| Crystal | Space group | Case | Functional | Remark | Result | measured |
|---|---|---|---|---|---|---|
| Nb2Ta | C2/m | +0.5% uniaxial strain along [100] | rev-vdW-DF2 | - | volume 18 Å^3/atom | - |
| antiperovskite PbSr3O | Pm-3m, cubic | - | r²SCAN | - | volume 28 Å^3/atom | volume 27.32 Å³/atom (diffraction) |
| GaAl2PSb2 | P3m1 | - | LDA | - | Hill-averaged shear modulus GH 37.15 GPa; Hill-averaged Young's modulus 93.38 GPa; elastic stiffness c11 119.2 GPa; elastic stiffness c12 38.92 GPa; elastic stiffness c13 32.66 GPa | - |
| 4H-copper | P6_3/mmc, hexagonal | - | HSE | doubtful | average Fermi velocity 14.02 10⁵ m/s | - |